DFT results

| crystal | space group | system | method | remark | result | observed |
|---|---|---|---|---|---|---|
| trigonal TiS₂ | P-3m1, No. 164 | - | LDA | - | mean atomic volume 17.3 Å3/atom | volume = 19.14 Å³/atom (diffraction) |
| orthorhombic MoW₂Fe₃Ge₂ | Pmmm, No. 47 | - | PBEsol | - | N(E) within ~0.4 eV of EF 0.845 states/eV per atom; spin polarization P close to the Fermi level -22.82 %; max. atomic spin moment ms 2.384 Bohr magnetons | - |
| zinc-blende GaP | - | - | HSE06 | - | calculated band gap 2.37 eV | band gap = 2.24 eV (sphalerite, 298 K) |
| monoclinic ScTaO₄ | C2/c, No. 15 | (010) face, 10.8 Å slab | r2SCAN | - | E_vac − E_VBM 6.82 eV | - |
| β-GaN | - | (110) face, 8.0 Å slab | PBE | - | EA 4.30 eV | GaN (P63mc): electron affinity = 4.1 eV |
| rhombohedral Au₂InSnSb₂ | R3m, No. 160 | neutral Sb vacancy (10-fold site), 24-atom host supercell | PBE | - | mean outward relaxation of the nearest neighbours around the defect -0.095 Å; largest displacement magnitude among host-lattice atoms 0.198 Å | - |
| orthorhombic WMoSSe₃ | Pmn2₁, No. 31 | two-dimensional crystal, layer count 3 | LDA | - | hole effective mass (harmonic mean over directions) 1.016 m_e | - |
| hexagonal BiVC₂ | P6₃mc, No. 186 | two-dimensional crystal, layer count 2 | optB86b-vdW | doubtful | electron work function 5.91 eV | - |
| trigonal GaAl₂As₂P | P3m1, No. 156 | neutral As antisite on the Al site (next to 3 As and 1 P), relative to the pure elements, supercell of 24 atoms | r2SCAN | - | formation energy 2.82 eV | - |
| Ga3AlAs4 | Cm | (010) surface, 4.1 Å film | PBE+D3(BJ) | doubtful: it includes the strain energy of another functional's geometry | surface energy σ 0.65 J/m² | - |
| monoclinic As2Se3 | P21/c | sheet, 1 layer | PBE+D3(BJ) | - | E_vac − E_VBM 5.25 eV | - |
| monoclinic Hg₃ZnSe₂Te₂ | Cm, No. 8 | (010) face, 4.4 Å slab | WC | doubtful: it includes the strain energy of another functional's geometry | surface energy σ 0.27 J/m² | - |